Task: estimate the Tersoff (force field) result for wurtzite GaN (P63mc) (+1.5% biaxial strain in the (11-20) plane).
Answer: energy relative to the unstrained cell 5.806 meV/atom and mean in-plane stress, positive in tension 5.413 GPa

Task: estimate the DFT-LDA result for Ga2S3 (P-3m1) (in the In2S3 lattice).
Answer: calculated band gap 0.00 eV
Experiment gives unstrained Ga2S3 (Cc) a band gap of 3.2 eV.

Task: estimate the DFT (PBEsol) result for SnSi2 (P3m1).
Answer: density of states within about 0.4 eV of the Fermi level 0.142 states/eV per atom

Q: What does rSCAN give for Pt5NiSi3 (Amm2)?
A: The density of states within about 0.2 eV of the Fermi level is 0.203 states/eV per atom.

Task: estimate the DFT (PBE) result for MnZnOTe (P3m1) (under biaxial strain of +2% in the (0001) plane).
Answer: calculated band gap 0.00 eV

Task: estimate the EDIP (force field) result for Si-XII (remark: doubtful: it relaxed to a cell whose proportions differ from the given one's by over 8%).
Answer: transverse speed of sound in a polycrystal 2.216 km/s and elastic Debye temperature 283.9 K
When Si (Fd-3m) is measured, the transverse speed of sound is 5.39 km/s (single crystal). When Si (cubic, Fd-3m) is measured, the Debye temperature is 645 K (single crystal).

Task: estimate the DFT-LDA result for ScZrMnCo (P4mm).
Answer: calculated band gap 0.00 eV

Q: What does r2SCAN meta-GGA give for Ta2CrAg2 (Fmmm) (under an applied pressure of 7.5 GPa)?
A: The density of states within about 0.2 eV of the Fermi level is 0.566 states/eV per atom, the spin polarisation near the Fermi level is -11.15 % and the largest spin moment on one atom is 3.674 μB.

Q: What does PET-MAD-S 1.6 (machine-learned potential) give for BaAlSn (P-6m2)?
A: The elastic constant C44 is 27.63 GPa, the Poisson's ratio (Hill average) is 0.229, the longitudinal speed of sound in a polycrystal is 4.000 km/s, the transverse speed of sound in a polycrystal is 2.373 km/s and the elastic Debye temperature is 245.2 K.

Task: estimate the DFT (PBEsol) result for ScBi2FeO6 (R3) (under biaxial strain of +3% in the (0001) plane, other dimensions fixed).
Answer: hole mass (harmonic mean over directions) 3.020 m_e, largest spin moment on one atom 3.939 μB, energy relative to the unstrained cell 21.23 meV/atom and mean in-plane stress, positive in tension 8.396 GPa

Q: What does DFT (PBE) give for Na2Li3F5 (I4/mmm) (under biaxial strain of +3% in the (001) plane)?
A: The energy relative to the unstrained cell is 5.529 meV/atom and the mean in-plane stress, positive in tension is 2.574 GPa.

Task: estimate the DFT-LDA result for In2SSe2 (P-3m1).
Answer: shear modulus (Hill average) 14.89 GPa, Young's modulus (Hill average) 39.36 GPa, elastic constant C11 98.89 GPa, elastic constant C12 37.94 GPa, elastic constant C13 18.19 GPa and elastic constant C33 35.34 GPa

Task: estimate the WC result for Hf2ZrTiO8 (P2/m).
Answer: hole mass (harmonic mean over directions) 1.903 m_e

Q: What does MACE-MPA-0 (machine-learned potential) give for SrCrO4 (I41/amd)?
A: The volume is 16.2 Å³ per atom.
In the lab, SrCrO4 (P21/c) shows a volume of 14.26 Å³/atom (diffraction).

Task: estimate the r²SCAN+rVV10 result for Pb3ZrTi2O9 (Cmmm) (under an applied pressure of 8 GPa).
Answer: mean electron effective mass 0.72 electron masses

Q: What does DFT-LDA give for PbSiCSn (Pmm2) (-2% axial strain in the [010] direction)?
A: The density of states within about 0.2 eV of the Fermi level is 0.262 states/eV per atom and the mean Fermi velocity is 9.026 10⁵ m/s.

Task: estimate the DFT (PBEsol) result for Sr2HfSnO6 (P4/mmm).
Answer: formation energy -2.85 eV per atom

Q: What does DFT-LDA give for AgGaTe2 (I-42d)?
A: The bulk modulus is 54 GPa.
In the lab, it shows a bulk modulus of 41.21 GPa (powder).

Task: estimate the DFT (PBE) result for Rb5AuSe3 (P-62m).
Answer: lowest optical phonon at the zone centre (negative if imaginary) 20.17 cm⁻¹

Q: What does GW (G0W0@PBE) give for wurtzite LiBr (P63mc)?
A: The calculated smallest direct gap is 7.353 eV.
When LiBr (NaCl structure, Fm-3m) is measured, the band gap is 7.95 eV.

Task: estimate the DFT (PBE) result for Sc2AlGaO6 (R3).
Answer: density 4.393 g/cm³, mean distance to the nearest neighbour 1.975 Å, lattice constant a 5.158 Å, lattice constant c 13.91 Å and mean distance from the Sc site to its 6 nearest neighbours 2.130 Å

Task: estimate the PW91 result for YCuCoP2 (I-4m2) (-4.5% uniaxial deformation along [001], cell otherwise fixed).
Answer: calculated band gap 0.00 eV

Task: estimate the rev-vdW-DF2 result for VReSe4 (P-6m2) (under an applied pressure of 4.5 GPa).
Answer: calculated band gap 0.00 eV

Q: What does SCAN give for CrAlO2Cl2 (Pmm2) (+1.5% uniaxial strain along [010]) (remark: doubtful)?
A: The hole mass (harmonic mean over directions) is 1.308 m_e.